DFT results

Crystal  Space group  Case  experimental value  Method  Remark  Result
rutile TiO2  P42/mnm  +1.2% biaxial strain in the (001) plane  -  GFN1-xTB (tight binding)  -  energy relative to the unstrained cell 1.879 meV/atom; mean in-plane stress, positive in tension 2.634 GPa
disodium oxide  No. 224  -  -  PBE+U  without LO-TO splitting  highest zone-center phonon frequency 413 cm⁻¹
YAlN2  P4/mmm  -  -  HSEsol  -  theoretical band gap 1.57 eV
TiVSi4  No. 13  +2% uniaxial strain along [100]  -  r2SCAN  -  lattice constant a 5.959 Å; lattice constant b 4.652 Å; lattice constant c 5.779 Å; density 4.380 g/cm³; mean distance to the nearest neighbour 2.483 Å; shortest distance from Ti to its first shell of neighbours 2.545 Å
RbMg2AsSe  I-4m2  -  -  PBEsol  -  lowest optical phonon at the zone centre (negative if imaginary) 31.71 cm⁻¹
GaVC2  No. 156  +3.6% biaxial strain in the (0001) plane, other dimensions held  -  PET-MAD-S 1.6 (machine-learned potential)  -  energy relative to the unstrained cell 40.68 meV/atom; mean in-plane stress, positive in tension 13.86 GPa
PbGeO2  No. 129  -  -  rev-vdW-DF2  -  mean electron effective mass 0.37 electron masses
erbium niobate  No. 65  -  -  PBE  -  lattice constant a 6.960 Å; lattice constant b 7.168 Å; lattice constant c 3.226 Å; density 6.688 g/cm³; mean distance to the nearest neighbour 2.033 Å
ordered NbAs0.25P0.75  No. 5  -3% uniaxial strain along [010]  -  PBEsol+SOC  doubtful  density of states within about 0.2 eV of the Fermi level 0.120 states/eV per atom
TiSnSSe3  -  isolated sheet, -2% uniaxial strain along a shortest lattice vector  -  HSE06  -  theoretical band gap 0.00 eV
ordered HgS0.5Se0.25Te0.25  No. 1  P1 order with 58% unlike pairs  -  PBE+D3  doubtful: it includes the strain energy of another functional's geometry  energy relative to the Cm order with 46% unlike pairs -7.702 meV/atom
Ca2WTeO8  No. 82  -2% biaxial strain in the (100) plane  -  PBEsol  -  energy relative to the unstrained cell 2.528 meV/atom; mean in-plane stress, positive in tension -1.044 GPa
ScVZn2  No. 123  no spin  -  SCAN  -  theoretical band gap 0.00 eV
AgTe2Se  I4/mmm  -4.5% uniaxial strain along [001]  -  r2SCAN  -  volume 25.5 Å³ per atom
GeSiCSn  Pmn21  -3% uniaxial strain along [100]  -  SevenNet-l3i5 (machine-learned potential)  -  volume 17.0 Å³ per atom
SnGeBi2Te5  R3m  -0.5% biaxial strain in the (0001) plane  -  rev-vdW-DF2  -  volume 32.9 Å³ per atom
GeBiInTe4  -  isolated sheet, +0.5% biaxial strain in its plane  -  PBE0  doubtful  electron affinity 4.19 eV
ordered Mg0.5Cd0.5Sn0.5Ge0.5O3  No. 146  +1.5% biaxial strain in the (0001) plane  -  GLLB-SC  -  theoretical smallest direct gap 3.428 eV
Ca5Si3  No. 140  on the lattice of La5Si3  -  PBEsol  -  density of states within about 0.4 eV of the Fermi level 0.435 states/eV per atom
KCd4As3  No. 166  -  a = 4.471, c = 35.91 Å (200 K, diffraction)  r2SCAN  -  lattice constant a 4.497 Å; lattice constant c 36.20 Å; density 5.605 g/cm³; mean distance to the nearest neighbour 2.777 Å
ordered MgGe0.5Si0.5O3  No. 9  -  -  WC  -  hole mass (harmonic mean over directions) 2.296 m_e
YZn  Pm-3m  on the lattice of LaZn  -  r2SCAN  -  density of states within about 0.2 eV of the Fermi level 0.885 states/eV per atom; mean Fermi velocity 4.306 10⁵ m/s
bcc sodium  -  -  plasma energy = 5.71 eV (bcc, optical)  PBE  -  density of states within about 0.2 eV of the Fermi level 0.457 states/eV per atom; mean Fermi velocity 10.87 10⁵ m/s; Drude plasma energy (mean over directions) 5.952 eV; resistivity times mean free path, ρλ (mean over directions) 14.29 10⁻¹⁶ Ω m²
ReO3-type tungstic oxide  -  -  -  PET-OMat-S (machine-learned potential)  doubtful  energy relative to the P21/c structure -0.27 meV/atom